Calculated properties

With HSE06, we obtain for BInN4Sc2 (space group P2/m) a computed bandgap energy of 1.38 eV.
With PBE, we obtain for MoNiSi (space group F-43m) an elastic constant C12 of 153.3 GPa, an elastic constant C44 of 46.26 GPa, a maximum local spin moment of 1.112 Bohr magnetons, an isotropic Poisson ratio (VRH) of 0.389, a speed of sound (longitudinal, polycrystalline) of 5.836 km/s and a polycrystalline shear wave velocity of 2.483 km/s.
Calculations on CuMnO2 (space group P-1) (at 3 GPa) with PBE yield a maximum local spin moment of 3.524 Bohr magnetons. Experimentally, CuMnO2 (triclinic low-temperature crednerite (C-1 setting), P-1) at ambient pressure has an ordered moment of 3.03 μB (for Mn, 4 K, neutron powder diffraction).
With PBE, we obtain for AlCu (space group Pm-3m) an average volume per atom of 13.5 Å³/atom. In the lab, AlCu (C2/m) shows a volume of 14.03 Å³/atom (diffraction).
Calculations on orthorhombic CrVO4 (space group Cmcm) (-1% uniaxial strain along [001]) with PET-OMat-S (machine-learned potential) yield an average volume per atom of 12.2 Å³/atom. Measurements on unstrained CrVO4 (Cmcm) find a volume of 11.38 Å³/atom (diffraction).
Calculations on GeIr2Pt2Si3 (space group Pm) with SevenNet-0 (machine-learned potential) yield an E_form of -0.66 eV per atom.
With PBEsol, we obtain for Cu2CoSnSe4 (space group C2) a magnetic moment per atom of 0.00 μ_B/atom.
Calculations on NbRu4TaTi2 (space group P4/mmm) (+2.4% biaxial strain in the (001) plane) with PBEsol yield a cell length a of 3.134 Å, a length of lattice vector c of 12.23 Å, a mass density of 10.70 g/cm³, an average nearest-neighbor distance of 2.676 Å, a shortest Ti–neighbor distance in the first coordination shell of 2.653 Å and a maximum first-shell Ti–neighbour separation r_max of 2.680 Å.
With GFN1-xTB (tight binding), we obtain for SnSi3Ge4 (space group Amm2) (-1.2% biaxial strain in the (010) plane) a strain energy per atom of 2.717 meV/atom and a mean in-plane stress (negative in compression) of -1.502 GPa.
With PW91, we obtain for a sheet of SnBiInSe4 (remark: doubtful) an electron affinity χ of 5.09 eV.
Calculations on GeNb2Si3Zr2 (space group Pm) with PBE yield a mass density of 6.449 g/cm³, an average nearest-neighbor distance of 2.580 Å, a cell length a of 5.221 Å, a unit-cell edge length b of 3.788 Å, a length of lattice vector c of 6.837 Å and an angle between the a and c axes of the conventional cell of 90.06 deg.
With PET-OMAD-S (machine-learned potential), we obtain for nitratine (sodium nitrate) (space group R-3c) (-0.75% biaxial strain in the (0001) plane) a strain energy per atom of 0.290 meV/atom and a mean in-plane stress (negative in compression) of -0.496 GPa.
Calculations on MgO3Zn2 (space group Cmc2_1) (+1.5% biaxial strain in the (001) plane) with PET-MAD-S 1.6 (machine-learned potential) yield an average volume per atom of 12.0 Å³/atom.
With PBE+U, we obtain for Ba2NiAs2O8 (space group C2/m) an average volume per atom of 17.9 Å³/atom.
With r²SCAN, we obtain for AsSiV6 (space group Pm-3) (-0.5% uniaxial strain along [001]) a DOS within ~0.2 eV of E_F of 0.960 states/eV per atom, a strain energy per atom of 0.238 meV/atom and a uniaxial stress (tension positive) of -1.332 GPa.
Calculations on Cd2SbI (space group R-3m) (on the lattice of Cd2AsI) with PBE yield an average nearest-neighbor distance of 2.965 Å and an average nearest-neighbor distance at the 6-coordinate Sb site of 2.892 Å.
Calculations on BiBr6Li (space group R-3) with PET-MAD-S 1.6 (machine-learned potential) yield an average volume per atom of 30.0 Å³/atom.
Calculations on BaO6PbSrZr (space group Pmmm) with PBEsol yield a computed minimum direct band gap of 1.981 eV.
Calculations on C2Co3Mg2Pd3 (space group P-4m2) with PBEsol yield an E_form of -0.08 eV per atom.
Calculations on Al2BiO6Sc (space group R3) (-0.8% uniaxial strain along [0001]) with PBE yield a cell length a of 5.279 Å, a length of lattice vector c of 13.26 Å, a mass density of 6.286 g/cm³, an average nearest-neighbor distance of 1.971 Å, a shortest Al–neighbor distance in the first coordination shell of 1.886 Å and a maximum first-shell Al–neighbour separation r_max of 1.996 Å.
With PBEsol, we obtain for Ca2MnO6Ti (space group P4/mmm) (remark: not the ground state) an average volume per atom of 10.8 Å³/atom.
Calculations on ordered In0.5Al0.5N (space group Cm) (+0.8% biaxial strain in the (001) plane) with HSE06@PBE yield a computed bandgap energy of 2.21 eV. Experiment gives In0.5Al0.5N (alloy, wurtzite, P63mc) an optical gap of 2.56 eV (film, sputtered on sapphire, degenerate n-type 10^20-10^21 cm-3, Burstein-Moss shifted).
Calculations on ordered Mg0.5Zn0.5O (space group R-3m) (+2% uniaxial strain along [0001], other dimensions held) with PBEsol (remark: without LO-TO splitting) yield a highest phonon wavenumber at q = 0 (without LO–TO splitting) of 602 1/cm.
With PBE, we obtain for TiPt3Si4 (space group Pm) (+1.5% biaxial strain in the (001) plane) (remark: doubtful: the average over energy may be far from the value at the Fermi level itself, and can even change the other way) a DOS within ~0.2 eV of E_F of 0.568 states/eV per atom.